First-principles data

We ran r2SCAN+rVV10 on HfVS3Te [P3m1] (+3% (0001) biaxial strain) and found that its volume is 23.6 Å³ per atom. We ran BEEF-vdW on Ti5Al11 [P4mm] (+1.2% uniaxial strain parallel to [110]) and found that its volume is 16.0 Å³ per atom. When Ba2InP2 [Cmc21] is calculated with DFT (r2SCAN), the volume is 32.4 Å³ per atom. We ran DFT (r2SCAN) on V2GaC MAX phase (+2.4% (10-10) biaxial strain) and found that its volume is 12.2 Å³ per atom. When Zr3S4Te2 [C2/m] is calculated with HSE06+D3(BJ), the volume is 24.3 Å³ per atom. We ran MACE-MPA-0+D3(BJ) (machine-learned potential) on BaIn2O4 [R-3m] and found that its volume is 17.4 Å³ per atom. Experimentally, BaIn2O4 (P21/c) has a volume of 14.68 Å³/atom (diffraction). We ran DFT (LDA) on GeSe [P63mc] and found that its volume is 26.4 Å³ per atom. When GeSe (Pnma) is measured, the volume is 22.57 Å³/atom (diffraction). We ran DFT (r2SCAN) on In2BSbAs2 [Imm2] (+1% uniaxial strain parallel to [100]) and found that its volume is 25.1 Å³ per atom. When MoPdPt [Cmmm] is calculated with DFT-PBEsol, the volume is 14.8 Å³ per atom. When Nb11Ru [Immm] is calculated with PET-OMAD-S (machine-learned potential), the volume is 17.1 Å³ per atom. We ran r2SCAN+rVV10 on Zn3MgO [Pm-3m] and found that its volume is 15.1 Å³ per atom. We ran hybrid DFT (HSE06) on Tl2HCl [P4/mmm] and found that its volume is 29.7 Å³ per atom. We ran hybrid DFT (HSE06) on IrRh3 [Pm-3m] and found that its volume is 13.6 Å³ per atom. When Pt2Ag5Au5 [Pmmm] (-2% uniaxial strain parallel to [010]) is calculated with DFT-PBEsol, the volume is 16.4 Å³ per atom. We ran rev-vdW-DF2 on Bi3S3Te2 [I4/mmm] and found that its volume is 27.0 Å³ per atom. When Mg2Hg2SSe3 [R3m] is calculated with hybrid DFT (HSE06), the volume is 27.0 Å³ per atom. When C10H5ClS3 [P-1] is calculated with rVV10, the volume is 13.1 Å³ per atom. We ran DFT (r2SCAN) on B7N5P2 [R3m] (+1.5% (11-20) biaxial strain) and found that its volume is 7.6 Å³ per atom. When Ca3Ag2Ga [P4/mmm] is calculated with hybrid DFT (HSE06), the volume is 25.9 Å³ per atom. We ran PET-OMat-S (machine-learned potential) on In2AlSe4 [I-4] (+1.5% (001) biaxial strain) and found that its volume is 30.7 Å³ per atom. When Li3NbS3Se [R3m] is calculated with hybrid DFT (HSE06), the volume is 28.8 Å³ per atom. When InGaSTe [Ima2] (at 3 GPa) is calculated with PET-OMat-S (machine-learned potential), the volume is 25.3 Å³ per atom. We ran DFT (r2SCAN) on CaFe2BiO6 [R3] (ferromagnetic order) and found that its volume is 11.5 Å³ per atom. When vanadium dioxide(R) (-1.2% uniaxial strain parallel to [110]) is calculated with DFT (r2SCAN), the volume is 9.7 Å³ per atom. Experiment gives unstrained VO2 (P42/mnm) a volume of 9.77 Å³/atom (diffraction). When NaCl-type indium monotelluride is calculated with PET-OMAD-S (machine-learned potential), the volume is 29.0 Å³ per atom. As measured, it has a volume of 29.22 Å³/atom (diffraction). When Ta3MnFe2 [P4/mmm] is calculated with DFT (r2SCAN), the volume is 14.4 Å³ per atom. When VCo3B2 [P6/mmm] is calculated with optB88-vdW, the volume is 9.5 Å³ per atom. We ran MACE-MPA-0 (machine-learned potential) on wolframite-type ScNbO4 [P2/c] and found that its volume is 12.1 Å³ per atom. We ran DFT (r2SCAN) on SmRhP [I41md] and found that its volume is 19.6 Å³ per atom. When SrLi2Se2 [C2/c] is calculated with PET-OMat-S (machine-learned potential), the volume is 25.1 Å³ per atom. We ran PET-MAD-S 1.6 (machine-learned potential) on Ti2ZnN [R-3m] and found that its volume is 12.9 Å³ per atom. When Ni2Te [P6_3/mmc] is calculated with DFT-PBEsol, the volume is 15.1 Å³ per atom.